r2SCAN+rVV10 predicts that a (100)-oriented monoclinic intermetallic Au2TlBi2 surface in C2/m, No. 12 has a work function of 3.92 eV.
r2SCAN+rVV10 predicts that orthorhombic Sr3Sb2O in Cmcm, No. 63 has a volume of 29.3 Å³/atom.
r²SCAN predicts that monoclinic Ag4HgGe2S7 in Cc, No. 9 has a volume of 22.7 Å³/atom. In experiments on it, the volume is 22.32 Å³/atom (diffraction).
r2SCANh gives monoclinic Zn16Ta7SbN24 in Pm, No. 6 a net magnetic moment of 0.00 μB/atom.
HSE predicts that Cs3(CO3)Cl in R-3c has a computed least direct gap of 5.11 eV and a computed band gap with spin-orbit coupling of 5.11 eV.
HSE gives BaCeO3 in Pm-3m a computed band gap of 4.30 eV. Experiment gives BaCeO3 (Pnma) a band gap of 4.1 eV (optical absorption).
HSE gives trigonal Ca17MgGa18Se18S27 in P3m1, No. 156 a computed band gap with spin-orbit coupling of 1.87 eV.
r²SCAN gives cubic cuprous oxide in Fm-3m, No. 225 a volume of 11.0 Å³/atom. In experiments on Cu2O (Pn-3m), the volume is 12.97 Å³/atom (diffraction).